formula	space group	system	theory	remark	result	measured
VCrMnGe	F-43m	-	r2SCAN meta-GGA	doubtful	lowest optical phonon at the zone centre (negative if imaginary) 219.9 cm⁻¹	-
LaYAl2O6	Imm2	+1.6% axial strain along [100] at fixed cross-section	r2SCAN meta-GGA	-	calculated smallest direct gap 4.659 eV	-
KAlSeTe	P2221	-	PBEsol+D3(BJ)	doubtful: it includes the strain energy of another functional's geometry	formation energy -0.84 eV per atom	-
Pt3SSe3Te2	Cm	+1% biaxial strain in the (001) plane	HSE06 hybrid DFT	-	density of states within about 0.2 eV of the Fermi level 0.212 states/eV per atom	-
ordered Cd0.5Hg0.5S0.5Se0.5	Pmm2	-	HSE06 hybrid DFT	-	calculated smallest direct gap 0.897 eV	-
ordered Mn2Pd4Mg0.5Zn0.5Bi	C2/m	-	r2SCAN meta-GGA	-	magnetic moment 1.14 μB per atom	-
stannous telluride	I4/mmm	-	DFT-LDA	-	volume 30.8 Å³ per atom	SnTe (Fm-3m): volume = 31.45 Å³/atom (diffraction)
Mg4Hg2S5Se	P3m1	-	r2SCAN meta-GGA	-	density 4.205 g/cm³; mean distance to the nearest neighbour 2.486 Å; lattice constant a 4.109 Å; lattice constant c 19.92 Å; mean distance from the Mg site to its 4 nearest neighbours 2.470 Å	-
Ga4AlB3As8	Pmm2	-	PET-OMat-S (machine-learned potential)	without LO-TO splitting	highest zone-center phonon 589 cm⁻¹	-
Ti3MnFe2	P4/mmm	-	DFT (PBEsol)	-	elastic constant C33 391.8 GPa; elastic constant C44 68.77 GPa; Poisson's ratio (Hill average) 0.306; longitudinal speed of sound in a polycrystal 6.906 km/s; transverse speed of sound in a polycrystal 3.648 km/s; elastic Debye temperature 522.3 K	-
PtCuGaZn	F-43m	-	MACE-MPA-0 (machine-learned potential)	-	volume 14.1 Å³ per atom	-
Nb7Ni	Im-3m	-	r2SCAN meta-GGA	-	density 8.634 g/cm³; mean distance to the nearest neighbour 2.808 Å; lattice constant a 6.485 Å; mean distance from the Nb site to its 8 nearest neighbours 2.808 Å	-
RuNi3Co2	P3m1	-	DFT-LDA	-	density of states within about 0.2 eV of the Fermi level 1.538 states/eV per atom; spin polarisation near the Fermi level -45.76 %; largest spin moment on one atom 1.666 μB	-
ZrSeTe	I212121	-	HSE06 hybrid DFT	-	volume 38.8 Å³ per atom	-
Ni3Cu2Ga	Cmmm	-	r2SCAN meta-GGA	-	lattice constant a 3.684 Å; lattice constant b 10.93 Å; lattice constant c 3.338 Å; density 9.219 g/cm³; mean distance to the nearest neighbour 2.460 Å	-
Nb3Ta2W3	Immm	-	r2SCAN meta-GGA	-	volume 17.1 Å³ per atom	-
Sn4Se3Te	-	sheet, +0.75% biaxial strain in its plane	HSE06 hybrid DFT	-	electron affinity 3.19 eV	-
Mn6C2O	P42/mnm	-	HSE12	-	calculated band gap 0.00 eV	-
FeIr2Rh	I-4m2	-	HSE06 hybrid DFT	-	density of states within about 0.2 eV of the Fermi level 0.441 states/eV per atom; spin polarisation near the Fermi level 7.03 %; largest spin moment on one atom 3.566 μB	-
PdNiInSn	P4mm	-	SOGGA	-	volume 17.0 Å³ per atom	-
TlCrF6	R-3	-	RPA@r²SCAN	doubtful: it includes the strain energy of another functional's geometry	formation energy -2.35 eV per atom	-
ordered Cd0.8Mg0.2S0.2Te0.8	R3m	-	r2SCAN meta-GGA	-	hole mass (harmonic mean over directions) 0.296 m_e; shear modulus (Hill average) 14.22 GPa; Young's modulus (Hill average) 38.33 GPa; elastic constant C11 64.69 GPa; elastic constant C12 31.81 GPa	-
Cd2Hg2STe3	P3m1	-0.5% biaxial strain in the (0001) plane	rev-vdW-DF2	-	energy relative to the unstrained cell 0.357 meV/atom; mean in-plane stress, positive in tension -0.337 GPa	-
Pd2AuAgSn4	P-3m1	+1.5% axial strain along [0001] at fixed cross-section	r2SCAN meta-GGA	-	density of states within about 0.2 eV of the Fermi level 0.349 states/eV per atom; uniaxial stress, positive in tension 1.972 GPa	-
hcp cobalt metal	-	-2.4% axial strain along [1-100] at fixed cross-section	PBEsol+DMFT	-	calculated band gap 0.00 eV	unstrained Co (P63/mmc): band gap = 0 eV (a metal, no gap)
TiWO5	C2/c	-	HSE06 hybrid DFT	-	calculated smallest direct gap 3.575 eV; hole mass (harmonic mean over directions) 2.397 m_e	-
ordered Si0.5Sn0.5	P3m1	-	HSE06 hybrid DFT	-	calculated band gap 1.04 eV	-
RuFe3Al4	P4/mmm	-	DFT (PBEsol)	without LO-TO splitting	highest zone-center phonon 350 cm⁻¹	-
dimagnesium tricarbide	Pnnm	at a pressure of 3 GPa	mTASK	-	onset of strong absorption (10 per μm) 4.003 eV; reflectance at 589 nm 15.88 %; refractive index at 589 nm 2.325; extinction coefficient at 589 nm 0.000; refractive index at 193 nm 1.499; extinction coefficient at 193 nm 1.831	-
Rh5GaAs	P4/mmm	constrained to the Pt5GaAs lattice	HSE06 hybrid DFT	-	density of states within about 0.2 eV of the Fermi level 0.576 states/eV per atom	-
Hf4Pt3Au	Pm	-	DFT-LDA	doubtful: it includes the strain energy of another functional's geometry	formation energy -0.98 eV per atom	-
Pb5Si10C	P3m1	constrained to the Sn5Si10C lattice	vdW-DF2	-	density of states within about 0.4 eV of the Fermi level 0.289 states/eV per atom	-